Simulation summary

tetragonal FeLa<sub>2</sub>O<sub>6</sub>Ti in P4/mmm
functional: DFT-PBE
net magnetic moment μ: 0.29 μ_B/atom

Sr2MgIrO6 in Fm-3m
functional: DFT-PBEsol
remark: not the ground state
net magnetic moment μ: 0.14 μ_B/atom

Bi<sub>2</sub>MnS<sub>2</sub>Te<sub>2</sub>, nanosheet
functional: LDA (VWN)
net magnetic moment μ: 0.71 μ_B/atom

CrVO4 in Pmn21, on the lattice of CrNbO4
functional: AM05
net magnetic moment μ: 0.50 μ_B/atom

orthorhombic Co<sub>2</sub>IrNi in Pmmm, shear strain of +3.6% between the [010] and [001] directions
functional: DFT-PBE
remark: not the ground state
net magnetic moment μ: 1.02 μ_B/atom

monoclinic Cr<sub>2</sub>F<sub>2</sub>O<sub>4</sub>S in C2/c
functional: PBE+U
net magnetic moment μ: 0.00 μ_B/atom

hexagonal GeMnPd in P-62m, cell parameters taken from TiPdGe
functional: DFT-PBEsol
net magnetic moment μ: 1.10 μ_B/atom
observed: unstrained GeMnPd (P-62m): net moment = 1.17 μB/atom (at 6 K)

VWS3Te in P3m1
functional: DFT-r2SCAN
net magnetic moment μ: 0.15 μ_B/atom